Simulation summary

DFT (PBEsol) gives cesium lead indium bromide (CsPbInBr6) (P312, #149) a V/N of 41.4 Å³ per atom. HSE06 hybrid DFT predicts that a substitutional Te impurity at the S site (4-fold site) in MgS2O7 (P-1, #2) (1 in 8) has a substitution energy of 3.53 eV. optPBE-vdW gives a substitutional Au impurity at the Zn site in ordered Cd0.5Zn0.5SiAs2 (I-4, #82) (1 in 8) (remark: doubtful: it includes the strain energy of another functional's geometry) a substitution energy of 1.17 eV. DFT (PBEsol) predicts that the (1 0 0) surface of francium thallium chloride (FrTl2Cl3) (I4/mmm, #139) (7.0 Å film) has a calculated lowest direct band-gap energy E_dir of 2.649 eV. PET-OMat-S+D3(BJ) (machine-learned potential) predicts that a substitutional As impurity at the Sb site in Ga4SnSb2Se (I-42m, #121) (1 in 10) has a substitution energy of -0.36 eV. optB88-vdW gives the (0 0 1) surface of niobium silicide (NbSi) (P2_13, #198) (10.0 Å film) a near-Fermi-level density of states (DOS, window half-width ≈ 0.2 eV) of 0.603 states/eV per atom. MS0 predicts that the (11-20) surface of rubidium niobium chloride (RbNbCl6) (R-3, #148) (4.7 Å film) has a calculated lowest direct band-gap energy E_dir of 2.861 eV. r2SCAN meta-GGA gives a substitutional Ni impurity at the Co site (13-fold site) in Ti3Co2 intermetallic (P4/mmm, #123) (1 in 16) (remark: doubtful) a net μ_spin per cell of 11.34 μB. DFT (PBEsol) predicts that a substitutional Al impurity at the B site in bandylite (H4CuBO4Cl) (1 in 4) has a net μ_spin per cell of 4 μB and a largest on-site spin moment of 0.669 μB. PBEsol+DMFT predicts that SrV3O7 (Pmmn) has a max. long-lived d moment (PM state) of 1.017 μB and a largest instantaneous d-electron local moment of 1.601 μB. r2SCAN meta-GGA predicts that Cd substituting for Pd (site 2 of 4) in Pd9NiSn2 (P4/mmm) (11.1% Cd) (remark: doubtful: the run may have ended in a false, metastable or unconverged electronic or spin state) has a near-Fermi-level density of states (DOS, window half-width ≈ 0.4 eV) of 0.613 states/eV per atom, a spin polarization ratio near the Fermi energy of -35.29 %, a net μ_spin per cell of 1.444 μB and a largest on-site spin moment of 1.058 μB. r2SCAN+D4 predicts that ordered In0.5Ga1.5Se2Te (Cm, #8) (remark: doubtful: it includes the strain energy of another functional's geometry) has an E_f of -0.56 eV/atom. r2SCAN+D3(BJ)-ATM+SOC gives Zn substituting for Cu in LaCuCdAs2 (P3m1) (1 in 6) (remark: doubtful: it includes the strain energy of another functional's geometry) a substitution energy of 0.18 eV. HSE06 hybrid DFT gives the (1 0 0) surface of MnCoGa intermetallic (I4mm, #107) (4.4 Å film) a total magnetic moment per atom of 1.98 Bohr magnetons per atom. DFT (PBEsol) predicts that a neutral C interstitial defect in zirconium indium telluride (Zr4InTe8) (R-3m, #166) (26-atom cell) has a near-Fermi-level density of states (DOS, window half-width ≈ 0.4 eV) of 0.345 states/eV per atom. When Ba2CaTeO6 (Fm-3m) is measured, a = 8.354 Å (cubic double perovskite (elpasolite type), single crystal, 293 K, single-crystal X-ray diffraction) and the density is 6.04 g/cm³ (perovskite-type, X-ray density). HSE06 hybrid DFT gives Ba2CaTeO6 (Fm-3m) a unit-cell parameter a of 8.399 Å, a ρ_calc of 6.035 g/cm3, a mean nearest-neighbour (NN) spacing of 2.167 Å and a min. internuclear distance of 1.921 Å.